First-principles data

revPBE+D3 run on CdMoO6Te [P-421m, No. 113] (remark: D3 may have made this false) finished: formation enthalpy = -1.5 eV atom⁻¹
r²SCAN run on scheelite-type O4PbW [I41/a, No. 88] finished: formation enthalpy = -2.1 eV atom⁻¹; vs lab value: formation enthalpy = -268.1 kcal/mol (stolzite)
PBEsol run on LiV3O8 [P21/m] finished: formation enthalpy = -2.4 eV atom⁻¹
r2SCAN+rVV10 run on BLiO3Sr [P21/c, No. 14] finished: formation enthalpy = -2.9 eV atom⁻¹
revPBE run on Ba6Ge25 [P4132] finished: formation enthalpy = -0.3 eV atom⁻¹
HSE06+D3 run on alpha-KNO3 [Pnma, No. 62] finished: formation enthalpy = -1.1 eV atom⁻¹; vs lab value: formation enthalpy = -494.5 kJ/mol, or -1.025 eV/atom (298.15 K, National Bureau of Standards evaluation of thermochemical measurements)
AM05 run on LuNiSi3 [Cmmm, No. 65] finished: formation enthalpy = -0.8 eV atom⁻¹
vdW-DF-cx run on Fe2Ta [P63/mmc, No. 194] finished: formation enthalpy = -0.3 eV atom⁻¹; vs lab value: formation enthalpy = -57.8 kJ/mol, or -0.2 eV/atom
PBE+D3 run on B33 HfPt [Cmcm, No. 63] finished: formation enthalpy = -1.1 eV atom⁻¹; vs lab value: formation enthalpy = -226 kJ/mol, or -1.171 eV/atom (experimental value quoted from Gachon et al.)
rev-vdW-DF2 run on chalcopyrite AgGaTe2 finished: formation enthalpy = -0.2 eV atom⁻¹; vs lab value: formation enthalpy = -140.2 kJ/mol
vdW-DF2 run on La5Ge3 [P63/mcm] finished: formation enthalpy = -0.7 eV atom⁻¹
rVV10 run on AlCl3 [C2/m, No. 12] finished: formation enthalpy = -1.7 eV atom⁻¹; vs lab value: formation enthalpy = -704.3 kJ/mol, or -1.825 eV/atom (298.15 K, evaluated thermochemical table)
PBEsol run on 2D layered perovskite Cs3I9Sb2 finished: formation enthalpy = -0.9 eV atom⁻¹
r2SCAN+rVV10 run on S3SnZr [Pnma, No. 62] finished: formation enthalpy = -1.3 eV atom⁻¹
PBE0 run on Al2W3O12 [Pbcn] finished: formation enthalpy = -2.4 eV atom⁻¹
AM05 run on Br2Zn [I41/acd, No. 142] finished: formation enthalpy = -0.9 eV atom⁻¹; vs lab value: formation enthalpy = -77 kcal/mol (298 K)
r2SCAN+D3 run on Cu4O3 [I41/amd, No. 141] finished: formation enthalpy = -0.6 eV atom⁻¹
rev-vdW-DF2 run on Er3Al5O12 [Ia-3d] finished: formation enthalpy = -3.5 eV atom⁻¹
r2SCANh run on URu2Si2 [I4/mmm] finished: formation enthalpy = -1.0 eV atom⁻¹
optB88-vdW run on PtSe2 [P-3m1, No. 164] finished: formation enthalpy = -0.4 eV atom⁻¹
r2SCANh run on BaZnF4 [Cmc21] finished: formation enthalpy = -3.5 eV atom⁻¹
BLYP run on hexagonal Mn5Si3 [P63/mcm, No. 193] finished: formation enthalpy = -0.1 eV atom⁻¹; vs lab value: formation enthalpy = -200.9 kJ/mol (298 K)
SCAN run on spinel Sn3N4 [Fd-3m] finished: formation enthalpy = 0.1 eV atom⁻¹
BEEF-vdW run on Mg2Pb [Fm-3m, No. 225] finished: formation enthalpy = 0.0 eV atom⁻¹; vs lab value: formation enthalpy = -53 kJ/mol
vdW-DF3-opt2 run on TlCl [Pm-3m] finished: formation enthalpy = -1.1 eV atom⁻¹; vs lab value: formation enthalpy = -204 kJ/mol, or -1.06 eV/atom (CsCl type)
BEEF-vdW run on BiCdClO2 [P21/m, No. 11] finished: formation enthalpy = -1.3 eV atom⁻¹
HSEsol run on Tl2Ba2CaCu2O8 [I4/mmm] finished: formation enthalpy = -1.6 eV atom⁻¹
revPBE run on BiCu3O2(SeO3)2Cl [Pmmn] finished: formation enthalpy = -0.7 eV atom⁻¹
PBEsol run on F4OW [P-1, No. 2] (remark: it relaxed far from the starting structure) finished: formation enthalpy = -2.6 eV atom⁻¹; vs lab value: F4OW (monoclinic, C2/m): formation enthalpy = -1394.5 kJ/mol (298 K)
PBEsol run on Ag2KPS4 [I-42m, No. 121] finished: formation enthalpy = -0.5 eV atom⁻¹
B3LYP run on Ba2NbO6Tb [I4/m, No. 87] finished: formation enthalpy = -3.4 eV atom⁻¹
LDA run on Nb3Ir [Pm-3n] finished: formation enthalpy = -0.4 eV atom⁻¹